First-principles data

In experiments on KN3 (I4/mcm), the volume is 16.62 Å³/atom (diffraction).
Q: What does r2SCAN meta-GGA give for tetragonal KN3?
A: The atomic volume is 16.3 Å^3/atom.

Q: What does HSE06 hybrid DFT give for Y2Rh2In (Immm, orthorhombic)?
A: The atomic volume is 21.2 Å^3/atom.

Task: estimate the r²SCAN+rVV10 result for Ir2Ni (P-3m1, trigonal) (-1% uniaxial strain parallel to [11-20]).
Answer: atomic volume 13.0 Å^3/atom

Task: estimate the OFR2 result for Ca2ZnNi2 (Immm, orthorhombic).
Answer: atomic volume 18.5 Å^3/atom

Q: What does PET-OMAD-S+D3(BJ) (machine-learned potential) give for ordered Zn0.25Cd0.25Hg0.5Te (P-42m, tetragonal)?
A: The atomic volume is 31.5 Å^3/atom.

Task: estimate the PET-MAD-S 1.6 (machine-learned potential) result for MgSiPAs (I2_12_12_1, orthorhombic).
Answer: atomic volume 22.2 Å^3/atom

Q: What does r2SCAN meta-GGA give for SrMg2Pb2 (I4/mmm)?
A: The atomic volume is 30.6 Å^3/atom.

Task: estimate the optB88-vdW result for HfSTe (P-3m1, trigonal).
Answer: atomic volume 26.5 Å^3/atom